DFT results

Ta₅Rh(010) slab (#65), film thickness 6.8 Å by HSE → density of states within about 0.2 eV of the Fermi level 0.782 states/eV per atom
Pd6InSb (P-6m2) by DFT-LDA → density of states within about 0.4 eV of the Fermi level 0.459 states/eV per atom
VPt7 (I4/mmm), (100) surface, 5.8 Å film by HSE → density of states within about 0.2 eV of the Fermi level 0.568 states/eV per atom, spin polarisation near the Fermi level 26.15 %, largest spin moment on one atom 2.241 μB
Sc3Zr (P-6m2) by r²SCAN → density of states within about 0.2 eV of the Fermi level 1.827 states/eV per atom, mean Fermi velocity 2.066 10⁵ m/s
PdTaF₆, two-dimensional crystal by r²SCAN+rVV10 → calculated widest gap near the Fermi level 1.967 eV, calculated gap between filled and empty levels 0.000 eV
Sr₂PtAl(11-20) slab (#160), film thickness 4.3 Å by GGA-PBEsol → surface energy 0.64 J/m2
Ca₈RhAg₂ (#12) by r²SCAN → energy of formation -0.18 eV/atom
Ag₂TlAsS₄(010) slab (#23), film thickness 10.2 Å by MACE-MPA-0 (machine-learned potential) → surface energy 0.11 J/m2
In₂HfSiO₇ (#8) by rSCAN (remark: doubtful) → hole mass (harmonic mean over directions) 2.589 m_e
Sr₂PtH₄ (#139), Co atom occupying a Pt lattice site, on 1 of 5 sublattice sites by r²SCAN (remark: doubtful: differences from other cells or methods may come from unequal k-meshes, smearings or other settings) → largest spin moment on one atom 1.125 μB
YPdGa₂ (#63), Sn atom occupying a Ga lattice site, on 1 of 16 sublattice sites by GGA-PBEsol → density of states within about 0.4 eV of the Fermi level 0.391 states/eV per atom
Sn₃Te (#123), Sb atom occupying a Sn lattice site (next to 4 Sn and 2 Te), on 1 of 24 sublattice sites by HSE → density of states within about 0.4 eV of the Fermi level 0.375 states/eV per atom
ilmenite magnesium titanium trioxide by GGA-PBEsol → density 3.909 g/cm³, mean distance to the nearest neighbour 1.900 Å, lattice constant a 5.051 Å, lattice constant c 13.86 Å, mean distance from Mg to its 6 nearest neighbours 2.101 Å; vs expt.: density = 4 g/cm³ (hexagonal, approximate), a = 5.054, c = 13.905 Å (geikielite, powder, 298 K, after cooling from 890 C, X-ray diffraction)
Ba2MgS2I2 (I4/mmm) by MACE-MPA-0 (machine-learned potential) → elastic constant C44 12.82 GPa, Poisson's ratio (Hill average) 0.274, longitudinal speed of sound in a polycrystal 3.621 km/s, transverse speed of sound in a polycrystal 2.021 km/s, elastic Debye temperature 209.6 K
Pb₁₀S₉Se (#12), neutral S-site vacancy (site 3 of 5), vs. pure elements, 40 atoms/cell by HSE → defect formation energy 2.34 eV
Co6AlAgCu6 (Pm) by GGA-PBEsol → volume 11.6 Å³/atom
Mg₃CuAl₃Ge₂ (#157), neutral Al-site vacancy, vs. pure elements, 27 atoms/cell by PET-MAD-S 1.6 (machine-learned potential) → defect formation energy 0.81 eV
LiVTiSe₄(010) slab (#8), film thickness 6.9 Å by HISS (remark: doubtful: this k-mesh is coarse for a metal) → electron affinity 4.63 eV
In₂SbSe(110) slab (#123), film thickness 8.9 Å by BEEF-vdW (remark: doubtful) → work function 4.45 eV
Ca2Ir3RhP4 (C222) by HSE → density of states within about 0.4 eV of the Fermi level 0.285 states/eV per atom
Ba2TbSbO6 (Fm-3m), In substituting for Tb, 1 in 4 by r²SCANh → calculated gap between filled and empty levels 2.275 eV, net spin moment of the cell 18 μB, largest spin moment on one atom 5.886 μB
Bi₃AsTe₃(010) slab (#11), film thickness 4.3 Å by GGA-PBEsol → electron affinity 4.35 eV
CuTiGe(11-20) slab (#186), film thickness 4.1 Å by HSE (remark: doubtful: it includes the strain energy of another functional's geometry) → surface energy 1.45 J/m2
MgSc2In (Pmmm) by SG4 → density of states within about 0.2 eV of the Fermi level 0.986 states/eV per atom, mean Fermi velocity 2.512 10⁵ m/s
MnP-type IrSi (Pnma), (010) surface, 6.5 Å film by r²SCAN+SOC → work function 4.83 eV; vs expt.: IrSi (Pnma): work function = 5.08 eV (photoemission in UHV)
TlHBr2, (100) film, about 7 Å thick (on the ordered crystal's own axes), with Cl for the outermost Br by HISS+SOC → electron affinity 3.22 eV
YSc₇N₈ (#225), neutral Y-on-Sc antisite defect (site 2 of 2), cell size N_atoms = 32 by HISS → calculated widest gap near the Fermi level 1.417 eV, calculated gap between filled and empty levels 1.417 eV
FeCo₂Al₈(001) slab (#71), film thickness 15.9 Å by GGA-PBEsol (remark: not the ground state) → net moment 0.05 μB/atom
ScTe2 (Immm), (100) surface, 11.7 Å film by HISS (remark: doubtful) → density of states within about 0.2 eV of the Fermi level 0.301 states/eV per atom
α-NbO2 (I41/a), neutral H interstitial, 48-atom cell, O-rich by r²SCAN → defect formation energy 0.93 eV
HfTiW₁₄ (#65), neutral W-site vacancy (site 3 of 6), cell size N_atoms = 32 by HSE → density of states within about 0.4 eV of the Fermi level 0.440 states/eV per atom
Cs3InBr4 (I4/mmm) by PET-OMAD-S (machine-learned potential) → shear modulus (Hill average) 5.57 GPa, Young's modulus (Hill average) 14.86 GPa, elastic constant C11 33.12 GPa, elastic constant C12 5.07 GPa, elastic constant C13 6.02 GPa, elastic constant C33 32.70 GPa